1. GeCrTe$_{3}$ (R-3, #148), nanosheet, 1 layer: rev-vdW-DF2 ionisation energy 5.09 eV
2. TaNbVN3 (P3m1), Na substituting for Ta, 1 in 4: PBEsol D(E) averaged from about 0.4 eV below to about 0.4 eV above E$_{F}$ 0.353 states/eV per atom
3. YbMg2Sb2 (P-3m1): PBEsol volume per atom 27.4 Å³ per atom; vs observed: volume = 28.24 Å³/atom (diffraction)
4. SiGe (P-6m2, #187), Al incorporated on the Si sublattice (AlSi), under +0.8% of biaxial strain in the (0001) plane, 4.17% Al: r2SCAN calculated largest gap near E$_{F}$ 0.546 eV, calculated gap between the highest occupied and lowest unoccupied levels 0.000 eV; vs observed: Si0.5Ge0.5 (alloy, amorphous): optical gap = 1.43 eV (film, hydrogenated a-Si,Ge:H, about 50 at.% Ge, magnetron sputtered, Tauc plot)
5. Sn$_{4}$S$_{5}$Se$_{3}$ (P3m1, #156), nanosheet, 2 layers: PBE+D3(BJ) mean nearest-neighbour (NN) spacing 2.622 angstrom, z$_{max}$ − z$_{min}$ of the atomic positions 9.004 angstrom, mean spacing of neighbouring layers 5.911 angstrom
6. ZrTi$_{3}$O$_{8}$ (C222, #21): r2SCAN (remark: doubtful: it includes the strain energy of another functional's geometry) ΔH$_{f}$ -3.45 eV/atom
7. MnP-type nickel monosilicide (Pnma, #62), (100) surface plane, 5.2 Å film: r2SCAN surface formation energy 2.32 J/m^2
8. FeB-type hafnium monosilicide (Pnma, #62), (100) surface plane, 6.8 Å film: PBE (remark: doubtful: it includes the strain energy of another functional's geometry) surface formation energy 2.49 J/m^2
9. AlB$_{3}$N$_{4}$, nanosheet: PBEsol in-plane ⟨Y$_{2D}$⟩ 183.1 N/m
10. SnSi4Ge5 (Cm), Sb substituting for Si (site 4 of 4), 1 in 12: PET-OMAD-S (machine-learned potential) substitution energy 0.68 eV
11. Co$_{3}$NiSi$_{4}$ (P2$_{1}$, #4), (100) surface plane, 8.9 Å film: r2SCAN work function Φ 4.87 eV
12. manganese selenate (Cmcm, #63): LDA+U magnetic moment per atom 0.83 μ_B/atom
13. cubic aluminum nitride (F-43m, #216), (110) surface plane, 6.2 Å film: PBEsol CBM depth below vacuum 3.39 eV; vs observed: AlN (P63mc): electron affinity = 1.9 eV
14. CdZnO2 (R3m), As substituting for O (next to 3 Cd and 1 Zn), 1 in 14: PBE unit cell dimension a 3.445 angstrom, c 17.73 angstrom, mean distance between the dopant and its 4 nearest neighbours 2.503 angstrom, atomic volume change ΔΩ/Ω$_{0}$ 4.009 %
15. VTaNbC$_{3}$ (P-1, #2), neutral missing C atom (Va$_{C}$) (next to 2 Nb, 1 Ta and 3 V), 24-atom cell, from the pure elements: PBEsol E$_{f}$ -0.10 eV
16. Ga$_{4}$Al$_{4}$P$_{7}$As (P3m1, #156): r2SCAN (remark: doubtful: it includes the strain energy of another functional's geometry) ΔH$_{f}$ -0.61 eV/atom
17. SnSi$_{2}$GeO$_{8}$ (Pmmm, #47): rigid-ion Morse (force field) (remark: doubtful: the cell and its end members may not have kept one structure) ΔH$_{mix}$ relative to SnSi$_{3}$O$_{8}$ (Pmmm) and SnGe$_{3}$O$_{8}$ (Pmmm) 22.59 meV per atom
18. Cd$_{2}$PI (P3m1, #156), (11-20) surface plane, 4.3 Å film: PBEsol ionisation energy 5.69 eV
19. ferroelectric LN (R3c, #161), (11-20) surface plane, 5.1 Å film: PBEsol CBM depth below vacuum 2.78 eV; vs observed: LiNbO3 (R3c): electron affinity = 1.5 eV
20. RbLaS2 (R-3m), Lu substituting for La, 1 in 7: HSE06+D3(BJ) calculated largest gap near E$_{F}$ 3.531 eV, calculated gap between the highest occupied and lowest unoccupied levels 3.531 eV; vs observed: RbLaS2 (R-3m): band gap = 3.84 eV (doped, band edge in photoluminescence excitation)
21. NbMnP (Pnma, #62), (010) surface plane, 7.1 Å film: r2SCAN magnetic moment per atom 0.93 μ_B/atom
22. Bi2O2Te (I4/mmm): r2SCAN+D4 (remark: doubtful: the gap is so narrow that the bands may be crossed or inverted) calculated smallest direct gap 1.399 eV
23. In$_{6}$GaAlN$_{8}$ (P3m1, #156), neutral missing N atom (VN) (site 3 of 4), 32-atom cell, from the pure elements: PBEsol E$_{f}$ 2.14 eV
24. TaNbAsP (Imm2): PBE unit cell dimension a 3.375 angstrom, lattice parameter b 3.432 angstrom, c 11.58 angstrom, density ρ 9.398 g/cm3, mean nearest-neighbour (NN) spacing 2.562 angstrom, separation of the closest pair of atoms 2.534 angstrom